First-principles data

* LaIrGe3 (I4mm), As substituting for Ge (5-fold site), 1 in 15: DFT (r2SCAN) lattice parameter along the a axis 4.455 Å, length of lattice vector c 10.10 Å, avg. dopant–NN distance 2.407 Å, lattice volume change on a per-atom basis 0.280 %
* Ag1 Au2 Pt3 (C2): rev-vdW-DF2 density of states within about 0.2 eV of the Fermi energy 0.739 states/eV per atom
* Pt1 S4 Ti1 (P3̄m1), substitutional gallium impurity at the titanium site (Ga_Ti), substitution level 1/4: r2SCAN+rVV10 density of states within about 0.4 eV of the Fermi energy 0.153 states/eV per atom
* α-MgCl2 (R-3m): PBE+D3(BJ) lattice parameter along the a axis 3.616 Å, length of lattice vector c 17.56 Å [measured: a = 3.632, c = 17.795 Å]
* Ag3 In1 (Cmmm), substitutional zinc impurity at the silver site (Zn_Ag) (site 2 of 2), doped at 1 in 24, biaxially strained by +0.5% in the (110) plane: DFT (PBEsol) substitution energy 0.19 eV
* PbO (Pmn21): DFT (PBE) computed energy band gap 1.72 eV [measured: PbO (phase not stated): band gap 2.8 eV]
* Al4 Mg1 O8 Zn1 (F4̄3m), substitutional nitrogen impurity at the oxygen site (N_O) (next to 3 Al and 1 Mg), 12.5% N substitution: DFT (PBEsol) lattice parameter along the a axis 8.150 Å, average bond length at the dopant site (4 nearest neighbors) 1.955 Å, lattice volume change on a per-atom basis 1.821 %
* β-Sn₃N₄, (101̄0) facet, d_slab = 7.6 Å: DFT (PBE) work function Φ 5.65 eV
* β-Si3N4 (P63/m), (0001) surface, 5.8 Å film: HSE06@PBE computed direct gap Eg,dir 3.752 eV [measured: bulk Si3N4 (c (cubic), Fd-3m): band gap 4.8 eV]
* MnP-type PdGe, (001) facet, d_slab = 6.2 Å: DFT (PBEsol) specific surface energy 1.39 J/m²
* Ag3 Al1 (Pmmn), (100) facet, d_slab = 9.2 Å: DFT (r2SCAN) mean distance to the closest neighbouring atom 2.819 Å, z_max − z_min of the slab's atomic positions 7.076 Å, shortest interatomic distance d_min 2.797 Å
* Al1 Bi5 Ga4 (Cm): AM05 density of states within about 0.4 eV of the Fermi energy 0.081 states/eV per atom
* Ti2Al2CN (Imm2), (010) surface, 4.2 Å film: DFT (PBE) density of states within about 0.2 eV of the Fermi energy 0.647 states/eV per atom
* As2 Ga1 In2 P1 (Imm2): MACE-MPA-0 (machine-learned potential) softest optical mode frequency at q = 0 (negative if unstable) 59.97 1/cm
* α-Ti₃O₅, (001) facet, d_slab = 5.0 Å: DFT (PBE) ionization energy 4.59 eV
* alpha-cristobalite SiO₂, (001) facet, d_slab = 8.9 Å: DFT (r2SCAN) ionization energy 8.45 eV [measured: SiO2 (amorphous): ionisation energy 9.4 eV]
* Ga3AlAs4 (R3m), (11-20) surface, 8.0 Å film: DFT (r2SCAN) conduction band minimum below the vacuum level 4.03 eV
* Cr2 O5 (Pmmn), isolated sheet, 2L: revPBE (remark: doubtful) ionization energy 6.15 eV
* Pt1 Sn4 (Ccce), (001) facet, d_slab = 9.8 Å: WC work function Φ 4.23 eV [measured: Pt1 Sn4 (orthorhombic Pt1 Sn4, Ccce): work function 4.7 eV (film, (010) face, photoemission secondary electron cut-off)]
* Hg1 Sr1 (R3̄m): DFT (PBEsol) density of states within about 0.4 eV of the Fermi energy 0.648 states/eV per atom, directionally averaged bare plasma frequency 5.160 eV, in-plane Drude plasma frequency 5.169 eV, Drude ħω_p (c-axis component) 5.142 eV, product of resistivity and electron mean free path, averaged over directions 14.72 10⁻¹⁶ Ω m², product of resistivity and electron mean free path in the ab plane 14.74 10⁻¹⁶ Ω m²
* Ga1 Ni6 Si1 (P4/mmm), substitutional platinum impurity at the nickel site (Pt_Ni) (next to 4 Ga and 8 Ni), substitution level 1/24: DFT (PBEsol) substitution energy -0.19 eV
* Cd1 Cl1 I3 Mg1, isolated sheet: DFT (PBEsol) formation energy per atom -1.13 eV atom⁻¹
* rock-salt AlN, (110) facet, d_slab = 8.6 Å: DFT (PBEsol) conduction band minimum below the vacuum level 3.57 eV [measured: AlN (wurtzite, P63mc): electron affinity 1.9 eV (298 K)]
* HgAs2O6 (P-31m), (11-20) surface, 7.4 Å film: HSE06@PBE ionization energy 8.35 eV